First-principles data

Mo2SnB (R3m) by PET-OMat-S (machine-learned potential) -> elastic constant C44 88.94 GPa, Poisson's ratio (Hill average) 0.293, longitudinal speed of sound in a polycrystal 5.470 km/s, transverse speed of sound in a polycrystal 2.961 km/s, elastic Debye temperature 397.4 K
Hf3ZrSi2Te2 (P3m1) by MACE-MPA-0 (machine-learned potential) -> elastic constant C44 104.6 GPa, Poisson's ratio (Hill average) 0.199, longitudinal speed of sound in a polycrystal 4.599 km/s, transverse speed of sound in a polycrystal 2.819 km/s, elastic Debye temperature 332.5 K
Ni3N (P6322) by MACE-MPA-0 (machine-learned potential) -> elastic constant C44 61.85 GPa, Poisson's ratio (Hill average) 0.356, longitudinal speed of sound in a polycrystal 5.883 km/s, transverse speed of sound in a polycrystal 2.785 km/s, elastic Debye temperature 439.2 K
RuRhP (F4̄3m) by DFT-r2SCAN -> elastic constant C44 33.98 GPa, Poisson's ratio (Hill average) 0.371, longitudinal speed of sound in a polycrystal 6.114 km/s, transverse speed of sound in a polycrystal 2.767 km/s, elastic Debye temperature 385.8 K
WCu₄ (R3̄m), in the unit cell of WPd₄ by EAM (force field) -> elastic constant C44 11.07 GPa, Poisson's ratio (Hill average) 0.385, longitudinal speed of sound in a polycrystal 3.163 km/s, transverse speed of sound in a polycrystal 1.370 km/s, elastic Debye temperature 184.8 K
NbWCo₈ (P4/m) by MACE-MPA-0 (machine-learned potential) -> elastic constant C44 141.9 GPa, Poisson's ratio (Hill average) 0.292, longitudinal speed of sound in a polycrystal 5.925 km/s, transverse speed of sound in a polycrystal 3.213 km/s, elastic Debye temperature 468.3 K
WTa₃Co₇Cu (P3m1) by PET-OMat-S (machine-learned potential) -> elastic constant C44 60.30 GPa, Poisson's ratio (Hill average) 0.324, longitudinal speed of sound in a polycrystal 5.038 km/s, transverse speed of sound in a polycrystal 2.572 km/s, elastic Debye temperature 368.6 K
GaAl₅As₄Sb₂ (P3m1) by DFT-PBEsol -> elastic constant C44 27.07 GPa, Poisson's ratio (Hill average) 0.279, Vickers hardness (empirical estimate) 4.971 GPa, longitudinal speed of sound in a polycrystal 5.085 km/s, transverse speed of sound in a polycrystal 2.817 km/s, elastic Debye temperature 319.8 K
CdInAlSe₄ (I4̄) by SevenNet-0 (machine-learned potential) -> elastic constant C44 19.85 GPa, Poisson's ratio (Hill average) 0.265, longitudinal speed of sound in a polycrystal 3.011 km/s, transverse speed of sound in a polycrystal 1.704 km/s, elastic Debye temperature 183.5 K
Sr₂NiCuP₂ (P6̄m2) by PET-OMat-S (machine-learned potential) -> elastic constant C44 38.42 GPa, Poisson's ratio (Hill average) 0.234, longitudinal speed of sound in a polycrystal 5.139 km/s, transverse speed of sound in a polycrystal 3.030 km/s, elastic Debye temperature 365.0 K
Zn₅HgS₄Se₂ (P3m1) by Stillinger-Weber (force field) -> elastic constant C44 27.14 GPa, Poisson's ratio (Hill average) 0.338, longitudinal speed of sound in a polycrystal 4.821 km/s, transverse speed of sound in a polycrystal 2.385 km/s, elastic Debye temperature 285.9 K
Mn6Co7 (R-3m) by MEAM (force field) -> elastic constant C44 41.54 GPa, Poisson's ratio (Hill average) 0.346, longitudinal speed of sound in a polycrystal 5.516 km/s, transverse speed of sound in a polycrystal 2.676 km/s, elastic Debye temperature 394.1 K
Zr₂Nb₂CN (P3m1) by PET-OMAD-S (machine-learned potential) -> elastic constant C44 33.51 GPa, Poisson's ratio (Hill average) 0.343, longitudinal speed of sound in a polycrystal 5.708 km/s, transverse speed of sound in a polycrystal 2.793 km/s, elastic Debye temperature 379.9 K
HfIrSi (P-62m) by MACE-MPA-0 (machine-learned potential) -> elastic constant C44 117.5 GPa, Poisson's ratio (Hill average) 0.303, longitudinal speed of sound in a polycrystal 5.139 km/s, transverse speed of sound in a polycrystal 2.730 km/s, elastic Debye temperature 361.8 K; vs expt.: HfIrSi (Pnma): Debye temperature 325 K (polycrystal, calorimetric, T³ term of the normal-state heat capacity below 5 K)
AlScPt2Ga2 (P-3m1) by PET-MAD-S 1.6 (machine-learned potential) -> elastic constant C44 14.92 GPa, Poisson's ratio (Hill average) 0.406, longitudinal speed of sound in a polycrystal 3.925 km/s, transverse speed of sound in a polycrystal 1.562 km/s, elastic Debye temperature 208.4 K
Sc₅PtAg₄ (P4/mmm) by PET-OMat-S (machine-learned potential) -> elastic constant C44 42.87 GPa, Poisson's ratio (Hill average) 0.358, longitudinal speed of sound in a polycrystal 4.107 km/s, transverse speed of sound in a polycrystal 1.930 km/s, elastic Debye temperature 238.9 K
CoNi3Au3In3 (P3m1) by SevenNet-l3i5 (machine-learned potential) -> elastic constant C44 23.10 GPa, Poisson's ratio (Hill average) 0.389, longitudinal speed of sound in a polycrystal 3.532 km/s, transverse speed of sound in a polycrystal 1.504 km/s, elastic Debye temperature 195.3 K
Ga2AlB2As5 (R3m), R3m order with 30% unlike pairs by SevenNet-0 (machine-learned potential) -> elastic constant C44 26.80 GPa, highest zone-centre vibration of the computed cell 566.1 cm⁻¹, energy relative to the R3m order with 40% unlike pairs 1.693 meV/atom, Poisson's ratio (Hill average) 0.305, Vickers hardness (empirical estimate) 4.872 GPa, longitudinal speed of sound in a polycrystal 4.859 km/s
TiNi₂Si₆ (P3̄m1) by MACE-MPA-0 (machine-learned potential) -> elastic constant C44 70.26 GPa, Poisson's ratio (Hill average) 0.303, longitudinal speed of sound in a polycrystal 7.058 km/s, transverse speed of sound in a polycrystal 3.751 km/s, elastic Debye temperature 511.9 K
B2 CoAl (Pm-3m) by DFT-PBEsol -> elastic constant C44 152.8 GPa, Poisson's ratio (Hill average) 0.246, longitudinal speed of sound in a polycrystal 7.458 km/s, transverse speed of sound in a polycrystal 4.330 km/s, elastic Debye temperature 638.5 K; vs expt.: Debye temperature 630 K (calorimetric, adiabatic low-temperature calorimetry)
Hf2Ni3CuGa2 (P3m1) by PET-OMat-S (machine-learned potential) -> elastic constant C44 58.44 GPa, Poisson's ratio (Hill average) 0.317, longitudinal speed of sound in a polycrystal 4.683 km/s, transverse speed of sound in a polycrystal 2.425 km/s, elastic Debye temperature 330.4 K
Ti₂CrIr₂NiGa₂ (P4̄m2) by PET-OMat-S (machine-learned potential) -> elastic constant C44 104.5 GPa, Poisson's ratio (Hill average) 0.358, longitudinal speed of sound in a polycrystal 4.968 km/s, transverse speed of sound in a polycrystal 2.334 km/s, elastic Debye temperature 325.2 K
Mn₂Fe₃Co₃ (R3̄m) by MEAM (force field) -> elastic constant C44 46.22 GPa, Poisson's ratio (Hill average) 0.357, longitudinal speed of sound in a polycrystal 5.560 km/s, transverse speed of sound in a polycrystal 2.620 km/s, elastic Debye temperature 387.7 K
HgCoS₂ (R3̄m) by MACE-MPA-0 (machine-learned potential) (remark: doubtful: it relaxed to a cell whose proportions differ from the given one's by over 8%) -> elastic constant C44 8.34 GPa, Poisson's ratio (Hill average) 0.354, longitudinal speed of sound in a polycrystal 2.815 km/s, transverse speed of sound in a polycrystal 1.338 km/s, elastic Debye temperature 165.0 K